Task: estimate the PET-MAD-S 1.6+D3(BJ) (machine-learned potential) result for marcasite-type RuSb2 (+2.4% biaxial strain in the (001) plane, other dimensions held) (remark: without LO-TO splitting).
Answer: highest phonon wavenumber at q = 0 (without LO–TO splitting) 220 cm-1

Q: What does PET-OMat-S (machine-learned potential) give for an ultrathin sheet of TiNBr (remark: without LO-TO splitting)?
A: The highest phonon wavenumber at q = 0 (without LO–TO splitting) is 606 cm-1.

Q: What does PBEsol+D3 give for NaCl-type InTe (at 1 GPa) (remark: without LO-TO splitting)?
A: The highest phonon wavenumber at q = 0 (without LO–TO splitting) is 98 cm-1.

Task: estimate the MACE-MPA-0 (machine-learned potential) result for CaGa6 [No. 221] (remark: without LO-TO splitting).
Answer: highest phonon wavenumber at q = 0 (without LO–TO splitting) 361 cm-1

As measured, HgTe (zinc blende, F-43m) has a highest zone-centre phonon of 116 cm⁻¹ (film, 1.5 K, resonant Raman scattering).
Task: estimate the DFT (PBE) result for HgTe [F-43m] (+1.6% uniaxial strain along [110]) (remark: without LO-TO splitting).
Answer: highest phonon wavenumber at q = 0 (without LO–TO splitting) 97 cm-1

Q: What does DFT (PBE) give for epsilon-Ti2N [No. 136] (+3% uniaxial strain along [100], other dimensions held) (remark: without LO-TO splitting)?
A: The highest phonon wavenumber at q = 0 (without LO–TO splitting) is 606 cm-1.

Q: What does MACE-MPA-0 (machine-learned potential) give for Sc2AuZnGe2 [Pmm2] (remark: without LO-TO splitting)?
A: The highest phonon wavenumber at q = 0 (without LO–TO splitting) is 247 cm-1.

Task: estimate the SevenNet-l3i5 (machine-learned potential) result for hcp Li [P63/mmc] (+3.6% biaxial strain in the (11-20) plane) (remark: without LO-TO splitting).
Answer: highest phonon wavenumber at q = 0 (without LO–TO splitting) 237 cm-1

Task: estimate the PET-MAD-S 1.6 (machine-learned potential) result for beta-NiAl (+0.8% biaxial strain in the (110) plane) (remark: without LO-TO splitting).
Answer: highest phonon wavenumber at q = 0 (without LO–TO splitting) 305 cm-1

Task: estimate the DFT (PBEsol) result for Ta2O5 [Pmmn] (+2.25% biaxial strain in the (001) plane) (remark: without LO-TO splitting).
Answer: highest phonon wavenumber at q = 0 (without LO–TO splitting) 901 cm-1

Task: estimate the PET-OMAD-S (machine-learned potential) result for rock salt ZrN (+2.4% biaxial strain in the (001) plane, other dimensions held) (remark: without LO-TO splitting).
Answer: highest phonon wavenumber at q = 0 (without LO–TO splitting) 491 cm-1

Task: estimate the PBE+D3(BJ) result for Ga2AlAs3 [No. 44] (+0.8% biaxial strain in the (001) plane) (remark: without LO-TO splitting).
Answer: highest phonon wavenumber at q = 0 (without LO–TO splitting) 358 cm-1